CsGaS3 (P21/c): calculated and measured properties

Band gap: experiment: 2.78 eV (powder, optical absorption edge) | calculated: HSE06 3.66 eV; r²SCAN+rVV10 2.85 eV; DD-r²SCANH with spin-orbit coupling 4.73 eV; r2SCAN 2.88 eV; G₀W₀@r²SCAN 4.62 eV